Computed values

At the DFT-r2SCAN level, LiFe6Ga6 in Immm, no. 71 shows a mean atomic volume of 14 Å^3/atom. According to r2SCANh, LuTi8Nb8Sb7O48 in P1 has a mean atomic volume of 12 Å^3/atom. At the r2SCAN+rVV10 level, Na2CN2 in C2/m, no. 12 shows a mean atomic volume of 13 Å^3/atom. According to DFT-r2SCAN, AgGaSnSe4 in I-4, no. 82 has a mean atomic volume of 28 Å^3/atom. According to DFT-r2SCAN, Sn6GeO8 in P63mc, no. 186 has a mean atomic volume of 19 Å^3/atom. At the DFT-r2SCAN level, BaMgNi2 in Pmma shows a mean atomic volume of 22 Å^3/atom. According to r2SCAN+rVV10, CdAl3Sb3Te in R3m, no. 160 has a mean atomic volume of 30 Å^3/atom. According to DFT-r2SCAN, Tb4Pd4Tl2H in Amm2 (no spin) has a mean atomic volume of 20 Å^3/atom. According to HSE06+D3, Cd2SeS in I-42d, no. 122 has a mean atomic volume of 26 Å^3/atom. According to r2SCAN+rVV10, CuCdGaTe3 in Cm, no. 8 has a mean atomic volume of 29 Å^3/atom. According to DFT-r2SCAN, Lu3PbC2 in P63/mmc has a mean atomic volume of 19 Å^3/atom. At the DFT-r2SCAN level, Hg24Zn7PdSe32 in C2 shows a mean atomic volume of 28 Å^3/atom. At the DFT-r2SCAN level, Ag2MgSiSe3S in Pc shows a mean atomic volume of 24 Å^3/atom. According to DFT-r2SCAN, V2Mo2C3 in C2/m has a mean atomic volume of 11 Å^3/atom. According to DFT-r2SCAN, Sc10In3Sb3 in P-62m, no. 189 has a mean atomic volume of 23 Å^3/atom. According to DFT-r2SCAN, Ba2CaO3 in P-3m1, no. 164 has a mean atomic volume of 19 Å^3/atom. According to DFT-PBEsol, MnPd72Si23 in P1, no. 1 has a mean atomic volume of 14 Å^3/atom. At the DFT-PBEsol level, Sc3GaO6 in Ia-3, no. 206 shows a mean atomic volume of 11 Å^3/atom. At the DFT-r2SCAN level, M-type YTaO4 shows a mean atomic volume of 12 Å^3/atom. Experimentally, YTaO4 (P2/c) has a volume of 12.21 Å³/atom (diffraction). According to DFT-PBEsol, CaTi2SnO6 in Amm2 has a mean atomic volume of 13 Å^3/atom. According to DFT-r2SCAN, Ba2ZnTeO6 in R-3m, no. 166 has a mean atomic volume of 14 Å^3/atom. At the DFT-r2SCAN level, Nb3Al2 in P4/mbm, no. 127 shows a mean atomic volume of 17 Å^3/atom. According to DFT-r2SCAN, MgGa2SnAs4 in I-4 has a mean atomic volume of 25 Å^3/atom. According to r2SCAN+rVV10, Bi2Ge2S5 in P-3m1, no. 164 has a mean atomic volume of 23 Å^3/atom.